When Ge₂Sn₇C (space group R3m) is calculated with PET-OMat-S (machine-learned potential), the volume is 29.9 Å³/atom.

When Ta₂ZnAl (space group Amm2) (+1% biaxial strain in the (001) plane) is calculated with HSEsol, the volume is 16.2 Å³/atom.

We ran r²SCAN on Fr₂BaSrF₆ (space group Fm-3m) and found that its volume is 23.9 Å³/atom.

We ran MS-PBEl on TiNi₂Al₃ (space group P4/mmm) and found that its volume is 13.3 Å³/atom.

When In2GaAsPSb (space group P1) is calculated with r2SCAN-L, the volume is 27.7 Å³/atom.

We ran r2SCAN+rVV10 on GaAl₂N₃ (space group Imm2) and found that its volume is 10.7 Å³/atom.

When MgZr₃N (space group Pmmm) is calculated with r2SCAN+SOC, the volume is 19.1 Å³/atom.

When Pt₂ZrTiS₄Se₄ (space group C2/m) is calculated with r2SCAN+D3(BJ), the volume is 21.0 Å³/atom.

When SrMg₂Ag₃ (space group P6/mmm) is calculated with mBEEF, the volume is 22.8 Å³/atom.

We ran PET-OMAD-S (machine-learned potential) on TiSb₂Rh₉ (space group P-3m1) and found that its volume is 14.5 Å³/atom.

When HfMoSn (space group I4/mmm) is calculated with r2SCAN+SOC, the volume is 20.2 Å³/atom.

We ran PBEsol on SrSF (space group C2/m) and found that its volume is 19.0 Å³/atom.

When Sr₂ZrPbO₆ (space group Pm) is calculated with PBEsol, the volume is 18.8 Å³/atom.

When Al₄N₂PSb (space group Pm) (+1.5% uniaxial strain along [001]) is calculated with r²SCAN, the volume is 16.3 Å³/atom.

We ran r²SCAN on α-Tl and found that its volume is 30.2 Å³/atom. In experiments on Tl (P63/mmc), the volume is 28.57 Å³/atom (297 K, diffraction).

We ran PBEsol on Sr₂Au₂PSb (space group Amm2) and found that its volume is 25.0 Å³/atom.

When ScNiC₂ (space group Amm2) is calculated with PET-OMAD-S (machine-learned potential), the volume is 10.4 Å³/atom.

When Ca₂GeSi (space group Amm2) is calculated with optB88-vdW, the volume is 24.1 Å³/atom.

When Ti₂NbFe₂Pd (space group I4/mmm) is calculated with PBEsol, the volume is 13.7 Å³/atom.

When YSc₃O₈ (space group Cm) (-1.6% biaxial strain in the (010) plane) is calculated with PBEsol, the volume is 10.8 Å³/atom.

We ran PBEsol on Sn₇Ge (space group Cm) and found that its volume is 33.3 Å³/atom.

When Ca4NSbTe (space group Cmcm) is calculated with r2SCAN+rVV10, the volume is 25.7 Å³/atom.

We ran PBEsol on CrCo2 (space group Immm) and found that its volume is 10.3 Å³/atom.

When CaLaRu₄P₄ (space group Cmmm) is calculated with HSE12s, the volume is 16.7 Å³/atom.